Simulation summary

At the r²SCAN level, MnCoNiGa [I-4m2] shows a net spin moment of 1.34 Bohr magnetons per atom. Measurements on MnCoNiGa (F-43m) find a saturation moment per atom of 1.117 μB (5 K, SQUID magnetometry).